Simulation summary

At the PBEsol+SOC level, gallium aluminum arsenide (GaAl₂As₃) (I4̄m2, #119) (-1% [001] uniaxial strain) shows a theoretical minimum direct energy gap of 1.116 eV.
According to SevenNet-l3i5 (machine-learned potential), intermetallic SrCo₂Al₃ (P6/mmm, #191) has a second-order elastic constant C44 of 56.07 GPa, a VRH Poisson's ratio of 0.315, a polycrystalline longitudinal sound velocity of 5.338 km/s, a polycrystalline transverse sound velocity of 2.776 km/s and a Debye temperature (elastic) of 358.1 K.
According to MACE-MPA-0+D3(BJ) (machine-learned potential), InAlO3 (C2/m) has an average volume per atom of 12 Å^3/atom.
At the r2SCAN+rVV10 level, VPb2I6 (C2/m) shows an average volume per atom of 40 Å^3/atom.
According to Stillinger-Weber (force field), ordered Zn₀.₅Hg₀.₅S (Pmn2₁, #31) has an average volume per atom of 25 Å^3/atom.
At the DFT-PBEsol level, Mg2Ge2PBi3 (C2) (+6.75% shear strain between [001] and [010]) (remark: doubtful: differences from other cells or methods may come from unequal k-meshes, smearings or other settings) shows a lowest zone-center optical phonon frequency (negative if imaginary) of 28.51 cm^-1.
At the DFT-PBEsol level, ZrIrP (P-62m) shows a unit cell dimension a of 6.375 Å, a c lattice constant of 3.879 Å, a ρ of 11.47 g/cc and an avg. NN distance rNN of 2.495 Å.
According to HSEsol+SOC, V₂CSi (Pmn2₁, #31) (constrained to the Mo₂CSi lattice) has a theoretical Eg of 0.0 eV.
At the SevenNet-l3i5 (machine-learned potential) level, Mg₂GeO₄ (Imma, #74) (constrained to the Mg₂SiO₄ lattice) (remark: without LO-TO splitting) shows a top zone-centre optical mode of 790 cm^-1. When unstrained Mg2GeO4 (Fd-3m) is measured, the highest zone-centre phonon is 777 cm⁻¹ (powder, Raman).
According to SOGGA, Pb₃CdS₃Se (R3m, #160) (constrained to the CdHg₃S₃Se lattice) (remark: doubtful: a control may not isolate what it is meant to, or may not be quite as described) has a theoretical Eg of 0.0 eV.
At the DFT-PBEsol level, AlGa₅P₄As₂ (P3m1, #156) (remark: doubtful) shows a low-frequency dielectric constant of 15.
At the Stillinger-Weber (force field) level, CdZnSeTe (P3m1) (-3% biaxial strain in the (0001) plane) shows an average volume per atom of 27 Å^3/atom.